DFT results

Within TASK, WAl8 (space group I4/mmm) is found to have a DOS near E$_{F}$ (about ±0.2 eV) of 0.425 states/eV per atom. rutile WO2 (space group P42/mnm) (-0.5% biaxial strain in the (100) plane) was studied in DFT-r2SCAN, where its c-axis length equals 2.672 angstrom, its density equals 10.81 g/cm³, its average nearest-neighbour interatomic distance equals 1.968 angstrom, its d$_{min}$(W–first shell) equals 1.968 angstrom, its longest W bond length in the first coordination shell equals 2.049 angstrom and its ε$_{⊥}$ (normal to the (100) plane) equals 0.554 %. Experiment gives unstrained WO2 (monoclinic, P21/c) a density of 10.82 g/cm³ (X-ray density). Within PET-OMat-S (machine-learned potential), HfZnPd$_{6}$ (space group P4/mmm, tetragonal) (remark: without LO-TO splitting) is found to have a highest optical phonon frequency at Γ of 198 cm^-1. Within PET-OMat-S (machine-learned potential), Be$_{2}$HgZn$_{2}$Se$_{5}$ (space group R3m, rhombohedral) (-0.75% axial strain in the [11$\bar{2}$0] direction) is found to have a volume per atom of 22.3 Å^3/atom. CsMg$_{4}$SbAs$_{2}$ (space group P4/mmm, tetragonal) was studied in DFT-r2SCAN, where its hole effective mass (harmonic mean over directions) equals 1.262 m₀. MgHgSe$_{2}$ (space group C2/c, monoclinic) was studied in MACE-MPA-0+D3(BJ) (machine-learned potential), where its volume per atom equals 24.5 Å^3/atom. Within WC, BaTiV$_{2}$O$_{8}$ (space group P$\bar{3}$m1, trigonal) is found to have an effective mass of electrons of 1.01 m₀. TiAlN2 (space group Cm) was studied in DFT-r2SCAN, where its volume per atom equals 10.5 Å^3/atom. Within DFT-r2SCAN, stannite-type copper zinc germanium selenide (+2% biaxial strain parallel to (100)) is found to have a strain energy per atom of 4.280 meV/atom and an average of the two in-plane principal stresses (tension taken as positive) of 1.542 GPa. Within AM05, thallium hexafluoroantimonate (TlSbF$_{6}$) (space group R$\bar{3}$m, rhombohedral) (initialized in the R$\bar{3}$m phase) is found to have a calculated minimum direct band gap of 4.875 eV. Within PET-OMat-S (machine-learned potential), Ba$_{3}$RhC$_{3}$N$_{3}$ (space group P6$_{3}$/m, hexagonal) (-1.6% axial strain in the [11$\bar{2}$0] direction) is found to have a volume per atom of 22.2 Å^3/atom. Within SevenNet-l3i5 (machine-learned potential), Mn$_{6}$Co$_{7}$ (space group R$\bar{3}$m, rhombohedral) is found to have a c$_{11}$ of 207.1 GPa, a c$_{12}$ of 192.0 GPa, a c$_{13}$ of 24.71 GPa, a c$_{33}$ of 348.1 GPa and a c$_{44}$ of 25.91 GPa. Within PET-OMat-S (machine-learned potential), Nb$_{3}$CrAl$_{2}$C$_{2}$ (space group P3m1, trigonal) is found to have a shear modulus (VRH average) of 104.3 GPa, a Young's modulus (Voigt–Reuss–Hill average) of 257.0 GPa, a c$_{11}$ of 289.1 GPa, a c$_{12}$ of 82.51 GPa, a c$_{13}$ of 109.7 GPa and a c$_{33}$ of 254.6 GPa. SrAu$_{2}$Ga$_{2}$ (space group P4/nmm, tetragonal) (under 4 GPa pressure) was studied in DFT-HSE06, where its DOS near E$_{F}$ (about ±0.2 eV) equals 0.360 states/eV per atom. Within DFT-HSE06, Ni$_{12}$AlAs$_{3}$ (space group P4/mmm, tetragonal) is found to have a formation enthalpy of -0.21 eV per atom. Within BEEF-vdW, La4RhCu3 (space group Pmm2) is found to have a volume per atom of 25.6 Å^3/atom. Within HSE06+D3, C$_{18}$H$_{16}$N$_{2}$O$_{4}$ (space group P$\bar{1}$, triclinic) (-3% biaxial strain parallel to (100)) is found to have a calculated minimum direct band gap of 3.635 eV and a hole effective mass (harmonic mean over directions) of 3.704 m₀. AuPd2Te6 (space group P-31m, no. 162) (-2.4% biaxial strain in the (0001) plane) was studied in PBEsol+DMFT, where its largest screened d-shell local moment in the paramagnetic phase equals 0.035 μB, its largest instantaneous d-electron local moment equals 0.813 μB and its ratio of the quasiparticle effective mass to the band mass equals 1.014. Within MACE-MPA-0 (machine-learned potential), Ir$_{7}$Co (space group I4/mmm, tetragonal) is found to have a Debye temperature (elastic) of 445.0 K. HfZrPt2AlBi (space group #82) (-1% uniaxial strain along [001]) was studied in PET-OMAD-S+D3(BJ) (machine-learned potential), where its volume per atom equals 20.2 Å^3/atom. Within DFT-PBEsol, Ga4AlN2As3 (space group R3m) is found to have a formation enthalpy of -0.20 eV per atom. CsBrI6 (space group C2/m) was studied in DFT-PBEsol, where its mean distance between the I site and its first-shell neighbors equals 2.771 angstrom. CdY$_{2}$Cu$_{2}$ (space group P4/mbm, tetragonal) was studied in r²SCAN+D3(BJ), where its volume per atom equals 20.6 Å^3/atom. Within DFT (LDA), IrCo2 (space group P-3m1) (+0.8% biaxial strain in the (0001) plane) is found to have a DOS near E$_{F}$ (about ±0.4 eV) of 1.334 states/eV per atom and a maximum site-projected spin moment of 1.483 μB. BaAu$_{4}$Sb$_{2}$ (space group R$\bar{3}$m, rhombohedral) was studied in PET-MAD-S 1.6 (machine-learned potential), where its frequency of the lowest Γ-point optical mode (negative values denote imaginary frequencies) equals -31.22 cm^-1. Within DFT-PBEsol, HfFeAl$_{5}$ (space group P4/mmm, tetragonal) is found to have a formation enthalpy of -0.38 eV per atom. Within DFT (LDA), hexagonal tungsten disilicide (space group P6$_{2}$22, hexagonal) (+2% axial strain in the [0001] direction) is found to have a strain energy per atom of 5.470 meV/atom and a longitudinal stress in uniaxial tension (+) or compression (−) of 6.783 GPa. Pb$_{2}$SnSiAs$_{4}$ (space group I$\bar{4}$2m, tetragonal) was studied in PET-MAD-S 1.6 (machine-learned potential), where its frequency of the lowest Γ-point optical mode (negative values denote imaginary frequencies) equals 31.73 cm^-1. RuIn$_{3}$ (space group P4$_{2}$/mnm, tetragonal) was studied in DFT-HSE06, where its a equals 7.006 angstrom, its c-axis length equals 7.265 angstrom, its density equals 8.299 g/cm³ and its average nearest-neighbour interatomic distance equals 2.664 angstrom. Experiment gives it a = 6.995, c = 7.236 Å (powder X-ray diffraction). DyCuPb (space group F$\bar{4}$3m, cubic) was studied in MACE-MPA-0 (machine-learned potential), where its formation enthalpy equals -0.42 eV per atom. Sr$_{2}$AuAsO$_{6}$ (space group C2/m, monoclinic) was studied in LMBJ, where its calculated energy gap equals 2.64 eV. Within MACE-MPA-0 (machine-learned potential), CrRuFe$_{2}$P$_{4}$ (space group Pm, monoclinic) is found to have a volume per atom of 11.9 Å^3/atom.